Computed values

| Compound | Space group | Case | Method | Computed E_gap [eV] | experiment |
|---|---|---|---|---|---|
| monoclinic hafnium oxide | - | - | PBE0 | 6.44 | band gap = 5.7 eV (monoclinic) |
| corundum-type lutetium sulfide | - | - | optB88-vdW | 2.42 | band gap = 3.44 eV (295 K, optical absorption edge) |
| BaSnO2 | P4mm | -2.25% biaxial strain in the (001) plane | HSE03 | 1.50 | - |
| In4AsSb2P | Pm | - | PBEsol+D3(BJ) | 0.00 | - |
| Ga₄PAs₃ | P3m1 | - | HSE06@PBE | 1.18 | Ga4PAs3 (alloy, F-43m): band gap = 1.72 eV (film, photoluminescence) |
| zinc germanium nitride | Pna2₁ | on the lattice of ZnSiN2 | PBEsol+D3(BJ) | 2.43 | unstrained ZnGeN2 (Pna21): band gap = 3.2 eV |
| B2 ruthenium aluminide | - | at 2 GPa | DFT (r2SCAN) | 0.00 | RuAl (Pm-3m) at ambient pressure: band gap = 0 eV (metallic, no gap) |
| W₄Ag intermetallic | Fmmm | +1.2% biaxial strain in the (001) plane | DFT (PBEsol) | 0.00 | - |
| CdB₄Ga | Pmmm | - | r2SCAN+rVV10 | 0.00 | - |
| AgGaSSe | - | nanosheet, on the lattice of InGaSSe | DFT (PBEsol) | 0.00 | - |
| Pt₂SSe₃ | - | nanosheet | DFT (r2SCAN) | 1.63 | - |
| Tl₃Ga₃S₂Se₄ | - | nanosheet | HSE06@PBE | 1.97 | - |